| compound | symmetry | system | observed | functional | result |
|---|---|---|---|---|---|
| rock-salt ZrC | Fm-3m, No. 225 | Ta incorporated on the Zr sublattice, 25% Ta | - | PBEsol | unit cell dimension a 4.606 Å; average distance from the dopant site to its 6 nearest neighbors 2.303 Å; relative change in volume per atom -4.140 % |
| ordered Mg0.25Zn0.75O | Amm2, No. 38 | Fe incorporated on the Zn sublattice (site 2 of 2), 1 in 12 | - | PBE | unit cell dimension a 3.299 Å; b lattice parameter 7.917 Å; c-axis length 7.916 Å; average distance from the dopant site to its 4 nearest neighbors 2.010 Å; relative change in volume per atom 0.162 % |
| NbMo3S8 | Imm2, No. 44 | N incorporated on the S sublattice (site 4 of 4), 3.12% N | - | PBE+D3(BJ) | unit cell dimension a 3.186 Å; b lattice parameter 23.90 Å; c-axis length 5.521 Å; average distance from the dopant site to its 3 nearest neighbors 2.002 Å; relative change in volume per atom -0.173 % |
| TaW2Mo2N5 | P-6m2, No. 187 | - | - | PBE | unit cell dimension a 2.891 Å; c-axis length 14.38 Å |
| SrZrNb2O8 | C2, No. 5 | - | - | PBE | unit cell dimension a 7.140 Å; b lattice parameter 11.20 Å; c-axis length 5.120 Å |
| Ni2SbTe2 | P6_3/mmc, No. 194 | - | a = 3.909, c = 15.682 Å (diffraction) | rev-vdW-DF2 | unit cell dimension a 3.920 Å; c-axis length 15.68 Å |
| ScBS3 | I-4m2, No. 119 | - | - | PBEsol | unit cell dimension a 3.401 Å; c-axis length 14.65 Å |
| LiSnCl3 | R3c, No. 161 | - | - | PBE | unit cell dimension a 7.010 Å; c-axis length 18.46 Å |
| In3Ga2AsSb4 | R3m, No. 160 | Pb incorporated on the In sublattice (site 1 of 3), 16.7% Pb | - | PBEsol | unit cell dimension a 4.450 Å; c-axis length 55.26 Å; average distance from the dopant site to its 4 nearest neighbors 2.953 Å; relative change in volume per atom 1.781 % |
| NbMoS3Se | P3m1 | P substituting for S (site 1 of 3), 1 in 12 | - | r²SCAN+D3(BJ) | unit cell dimension a 3.295 Å; c-axis length 12.27 Å; average distance from the dopant site to its 3 nearest neighbors 2.423 Å; relative change in volume per atom -0.351 % |
| TiAg3 | Pm-3m, No. 221 | - | - | PBEsol | unit cell dimension a 4.080 Å; mass per unit volume 9.079 g/cm^3; mean nearest-neighbour distance 2.885 Å; minimum distance between any two atoms 2.885 Å |
| Li3Al2GaO6 | P31m, No. 157 | - | - | PBE | unit cell dimension a 5.359 Å; c-axis length 5.107 Å; mass per unit volume 3.145 g/cm^3; mean nearest-neighbour distance 1.796 Å; minimum distance between any two atoms 1.694 Å |